Simulation summary

ε-GaTe in P-6m2 by revPBE+D3 -> formation energy -0.40 eV/atom; vs experimental value: GaTe (C2/m): formation enthalpy = -78.8 kJ/mol (298 K, calorimetry)
ordered Ta0.5Nb0.5N in P3m1, trigonal by DFT (PBE) -> density of states at the Fermi level 0.253 states/eV per atom, mean Fermi velocity 3.198 10⁵ m/s
α-Si3N4 in P31c, +2.4% biaxial strain in the (10-10) plane, other dimensions held by DFT (PBE) -> mean distance to the nearest neighbour 1.763 Å, shortest distance from N to its first shell of neighbours 1.753 Å, longest distance from N to its first shell of neighbours 1.792 Å
CuAl in R-3m, rhombohedral by PET-OMat-S (machine-learned potential) -> lowest optical phonon at the zone centre (negative if imaginary) 156.3 cm⁻¹
ordered Sn0.5Ge0.5 in P63mc, hexagonal by DFT-LDA -> volume 27.7 Å³/atom
CdPbSe2 in P3m1, trigonal by DFT (PBE) -> volume 34.5 Å³/atom
HfMoN2 in Imm2 by DFT (PBE) -> longest distance from N to its first shell of neighbours 2.289 Å
NbScO4 in P-4m2, tetragonal, cell parameters taken from YNbO4 by TPSS -> calculated smallest direct gap 2.105 eV; vs experimental value: unstrained NbScO4 (monoclinic wolframite-type, P2/c): band gap = 4.8 eV (powder, UV-vis diffuse reflectance)
Ti2LaNaO6 in P4/mmm, tetragonal by MACE-MPA-0+D3(BJ) (machine-learned potential) -> volume 11.7 Å³/atom
Ga3In4As7 in R3m, rhombohedral by DFT (PBE) -> density 5.215 g/cm³, mean distance to the nearest neighbour 2.564 Å, lattice constant a 4.247 Å, lattice constant c 72.96 Å, mean distance from the As site to its 4 nearest neighbours 2.604 Å
Mn2SSe in P3m1 by TPSS (remark: not the ground state) -> net magnetic moment 2.49 μB/atom
AlGaIn2As4 in Pm, monoclinic by DFT (PBE) -> formation energy -0.31 eV/atom
Ru3NbO8 in Cmmm, orthorhombic, -3% axial strain in the [100] direction by DFT (PBE) -> density of states within about 0.4 eV of the Fermi level 0.586 states/eV per atom, energy relative to the unstrained cell 6.637 meV/atom, uniaxial stress, positive in tension -5.925 GPa
ordered Sn0.125Si0.375Ge0.5 in P-4m2, tetragonal, -1.6% axial strain in the [001] direction by DFT (PBE) -> volume 23.6 Å³/atom
ordered HgS0.5Se0.5 in R3m, rhombohedral by PET-OMat-S (machine-learned potential) -> formation energy -0.15 eV/atom
CaPbHf2O6 in Amm2 by DFT (PBEsol) -> calculated band gap 3.19 eV
wurtzite MgTe in P63mc, +3% biaxial strain in the (10-10) plane, other dimensions held by DFT (PBE) -> mean distance to the nearest neighbour 2.859 Å, shortest distance from Te to its first shell of neighbours 2.859 Å, longest distance from Te to its first shell of neighbours 2.890 Å
ordered W0.5Mo0.5N in P-3m1, trigonal, +4.5% [0001]/[1-100] shear strain by DFT (PBE) -> density of states within about 0.2 eV of the Fermi level 0.459 states/eV per atom, mean Fermi velocity 7.023 10⁵ m/s, energy relative to the unstrained cell 17.27 meV/atom, shear stress 12.13 GPa
W2MoReS8 in P3m1 by DFT-LDA (remark: doubtful: it includes the strain energy of another functional's geometry) -> formation energy -0.85 eV/atom
RuGe in Pm-3m, cubic by DFT (PBEsol) -> density 10.64 g/cm³, mean distance to the nearest neighbour 2.602 Å, lattice constant a 3.004 Å, mean distance from the Ge site to its 8 nearest neighbours 2.602 Å
Ni2PtMn3Sb3 in P3m1, trigonal by DFT (PBEsol) -> net magnetic moment 1.33 μB/atom
ordered In0.75Ga0.25N in R3m, rhombohedral by GFN1-xTB (tight binding) -> bulk modulus 81 GPa
TaMo3As4 in Pmm2 by SevenNet-l3i5 (machine-learned potential) -> volume 16.7 Å³/atom
SnZrHfS6 in P3m1, trigonal by PBE+D3(BJ) -> calculated band gap 0.78 eV
ordered Ge0.5Si0.5O2 in P321, trigonal, ε_biax = +1% in the (0001) plane by PET-OMat-S (machine-learned potential) -> volume 17.5 Å³/atom
elpasolite YNaCs2Br6 in Fm-3m, cubic by DFT (PBEsol) (remark: without LO-TO splitting) -> highest zone-center phonon frequency 201 cm-1
ReVMo2S8 in P-6m2, hexagonal, ε_biax = -2% in the (0001) plane by PBE+D3(BJ) -> lattice constant a 3.088 Å, lattice constant c 23.93 Å, density 5.758 g/cm³, mean distance to the nearest neighbour 2.374 Å, shortest distance from S to its first shell of neighbours 2.325 Å, longest distance from S to its first shell of neighbours 2.397 Å
ZnSn3S2Se2 in I4/mmm, tetragonal by DFT (PBE) -> density 5.462 g/cm³, mean distance to the nearest neighbour 2.774 Å, lattice constant a 5.825 Å, lattice constant c 11.54 Å, mean distance from the Sn site to its 6 nearest neighbours 2.943 Å
BiSb in Fm-3m, cubic by PBE+D3(BJ) (remark: doubtful) -> density of states within about 0.2 eV of the Fermi level 0.191 states/eV per atom
CoRu7 in Amm2, orthorhombic, +1% axial strain in the [001] direction by DFT (PBEsol) -> volume 13.0 Å³/atom
GeSe in Ibam, orthorhombic by rev-vdW-DF2 -> density 5.171 g/cm³, mean distance to the nearest neighbour 2.578 Å, lattice constant a 8.759 Å, lattice constant b 11.56 Å, lattice constant c 3.846 Å, shortest distance from Ge to another atom 2.578 Å; vs experimental value: GeSe (Pnma): density = 5.6 g/cm³
cubic TiSrO3 in Pm-3m, cubic, -1.5% axial strain in the [111] direction by rSCAN -> calculated band gap 2.11 eV; vs experimental value: unstrained TiSrO3 (perovskite, Pm-3m): band gap = 3.25 eV (ellipsometry)